DFT results

compound; space group; system; theory; remark; result; measured
tetragonal Cu8NiPt; P4/m, no. 83; (001) plane strained biaxially by +1.6%; EAM (force field); -; lowest ω_opt(Γ) (< 0 if imaginary) 103.7 cm⁻¹; -
rhombohedral Mo2VZr2; R-3m, no. 166; -; r2SCAN+SOC; -; density of states within about 0.2 eV of the Fermi energy 1.101 states/eV per atom; -
orthorhombic AsBa2Ge2PRh4; Amm2, no. 38; -; PBEsol; -; "longitudinal sound velocity vl (polycrystalline) 4.335 km/s; polycrystalline shear wave velocity 2.450 km/s; θD from the mean sound velocity 296.5 K"; -
orthorhombic AgCsMgS2; Cmme, no. 67; (010) plane strained biaxially by -1.5%; HISS+SOC; -; computed energy band gap 3.63 eV; -
rhombohedral GaLaPd2; R-3m, no. 166; -; PBEsol; without LO-TO splitting; highest optical phonon frequency at Γ 197 cm⁻¹; -
AgHg2AlSe4; I-42m; -; PBEsol; doubtful: the gap is so narrow that the bands may be crossed or inverted; computed minimum direct energy gap 0.029 eV; -
rhombohedral GaLaNi2; R-3m, no. 166; -; PET-OMat-S (machine-learned potential); -; B0 81 GPa; -
TaRhNiCu; I-4m2; -; WC; -; "density of states within about 0.2 eV of the Fermi energy 0.456 states/eV per atom; mean Fermi velocity ⟨vF⟩ 4.639 10⁵ m/s"; -
orthorhombic InN4Sc2Y; Cmmm, no. 65; (001) plane strained biaxially by -0.5%; r²SCAN; -; "cell parameter a 6.486 Å; b-axis length 9.332 Å; cell parameter along the c axis 3.309 Å; ρ_calc 5.797 g/cm³; nearest-neighbor distance averaged over all atoms 2.312 Å; shortest Sc–neighbor distance in the first coordination shell 2.317 Å"; -
orthorhombic Cd3STe3Zn; Pmm2, no. 25; ε_[001] = +1%, uniaxial; PBEsol; without LO-TO splitting; highest optical phonon frequency at Γ 254 cm⁻¹; -
tetragonal AlPt2; I4/mmm, no. 139; -; MS0; -; volume per atom 14.2 Å³ per atom; -
rhombohedral AlPtSr2; R3m, no. 160; ε_[11-20] = -2%, uniaxial; HSE06; -; computed energy band gap 0.00 eV; -
monoclinic AsNb3P3Ta; Cm, no. 8; -; HSE03; -; computed energy band gap 0.00 eV; -
tetragonal Br3INa4; I-42m, no. 121; -; PBEsol; -; "C44 3.34 GPa; ω_max(Γ) of the simulation cell 177.2 cm⁻¹; Voigt-Reuss-Hill Poisson ratio ν_VRH 0.439; longitudinal sound velocity vl (polycrystalline) 2.462 km/s; polycrystalline shear wave velocity 0.810 km/s; θD from the mean sound velocity 82.39 K"; -
La2TeSeF2; Amm2; -; r²SCAN; -; computed energy band gap 1.13 eV; -
rhombohedral Br2Li4NNa; R-3m, no. 166; -; HSE06; -; computed energy band gap 2.55 eV; -
tetragonal Ga2GeHf8Si; P422, no. 89; -; LDA; doubtful: it includes the strain energy of another functional's geometry; formation enthalpy -0.59 eV atom⁻¹; -
rhombohedral Ta5W2; R-3m, no. 166; -; LDA; -; density of states within about 0.2 eV of the Fermi energy 0.933 states/eV per atom; -
tetragonal PdTa; P4/nmm, no. 129; -; PBEsol; -; formation enthalpy -0.37 eV atom⁻¹; -
MgTiRhIn; F-43m; -; HSE06; -; computed energy band gap 0.82 eV; -
trigonal Cd3Mg3SeTe5; P3m1, no. 156; -; PBEsol+D3; -; volume per atom 31.5 Å³ per atom; -
cubic Ir4MgY; F-43m, no. 216; -; PBEsol; -; B0 216 GPa; -
Na2TiCrTe4; P2/m; -; HSE06; -; volume per atom 27.0 Å³ per atom; -
tetragonal Al4MgPd5; P4/mmm, no. 123; -; r2SCAN+rVV10; -; volume per atom 14.4 Å³ per atom; -
cubic As4Sn3; I-43d, no. 220; -; PET-OMat-S (machine-learned potential); -; lowest ω_opt(Γ) (< 0 if imaginary) 28.71 cm⁻¹; -
orthorhombic AuBiOS; Cmme, no. 67; -; MACE-MPA-0 (machine-learned potential); -; formation enthalpy -0.68 eV atom⁻¹; -
Ca3S2BrCl; Cm; -; r²SCAN; -; θD from the mean sound velocity 306.7 K; -
orthorhombic O5V2; Pmmn, no. 59; -; r²SCAN; -; volume per atom 12.7 Å³ per atom; volume 12.80 Å³/atom (292 K, diffraction)
tetragonal InMgPt2; P4/mmm, no. 123; -; r²SCAN; -; "ρ_calc 13.32 g/cm³; nearest-neighbor distance averaged over all atoms 2.817 Å; cell parameter a 4.180 Å; cell parameter along the c axis 3.778 Å; avg. NN distance at the Pt site (8 neighbors) 2.817 Å"; -
Y2AlSi3; Imm2; -; MS2; doubtful: it includes the strain energy of another functional's geometry; formation enthalpy -0.54 eV atom⁻¹; -
PbSiC3; R-3m; -; rVV10; -; formation enthalpy 0.96 eV atom⁻¹; -
orthorhombic CN3Nb2W2; Pmm2, no. 25; -; rVV10; -; density of states within about 0.2 eV of the Fermi energy 0.296 states/eV per atom; -